Computed values

We ran DFT-PBEsol on BiAlZn2O6 (R3, no. 146) (biaxial ε_∥ = -2%, (11-20) plane) (remark: without LO-TO splitting) and found that its highest-frequency Γ mode without LO–TO splitting is 631 1/cm.
When ordered Cd0.25Hg0.5Zn0.25S (Cm, no. 8) (-1.5% uniaxial strain parallel to [100]) is calculated with DFT-r2SCAN (remark: without LO-TO splitting), the highest-frequency Γ mode without LO–TO splitting is 317 1/cm.
When SiSn (Cm) is calculated with DFT-PBEsol (remark: without LO-TO splitting), the highest-frequency Γ mode without LO–TO splitting is 451 1/cm.
When LiAsCO (Cmcm, no. 63) is calculated with r2SCAN+D3(BJ) (remark: without LO-TO splitting), the highest-frequency Γ mode without LO–TO splitting is 1827 1/cm.
When CrB-type nickel monoboride (-3% uniaxial strain parallel to [010]) is calculated with DFT-r2SCAN (remark: without LO-TO splitting), the highest-frequency Γ mode without LO–TO splitting is 808 1/cm.
Experimentally, unstrained Mg2Si (Fm-3m) has a highest zone-centre phonon of 266.9 cm⁻¹ (300 K, infrared-active TO mode). We ran PET-OMAD-S (machine-learned potential) on cubic dimagnesium silicide (biaxial ε_∥ = +1.5%, (110) plane) (remark: without LO-TO splitting) and found that its highest-frequency Γ mode without LO–TO splitting is 277 1/cm.
When Zn5STe4 (I-4m2) is calculated with DFT-r2SCAN (remark: without LO-TO splitting), the highest-frequency Γ mode without LO–TO splitting is 266 1/cm.
We ran DFT-PBEsol on PbCd2S2Te (Imm2, no. 44) (remark: doubtful: it relaxed to a cell whose proportions differ from the given one's by over 8%; without LO-TO splitting) and found that its highest-frequency Γ mode without LO–TO splitting is 297 1/cm.
We ran SevenNet-l3i5 (machine-learned potential) on CaKAs (P4/nmm, no. 129) (remark: without LO-TO splitting) and found that its highest-frequency Γ mode without LO–TO splitting is 195 1/cm.
We ran DFT-r2SCAN on ordered Mg0.25Cd0.5Hg0.25Se (P3m1, no. 156) (remark: without LO-TO splitting) and found that its highest-frequency Γ mode without LO–TO splitting is 289 1/cm.
When PtAuIn2 (P-3m1) is calculated with DFT-HSE06 (remark: without LO-TO splitting), the highest-frequency Γ mode without LO–TO splitting is 174 1/cm.
We ran DFT-HSE06 on Au5Ta (C2/m, no. 12) (remark: without LO-TO splitting) and found that its highest-frequency Γ mode without LO–TO splitting is 156 1/cm.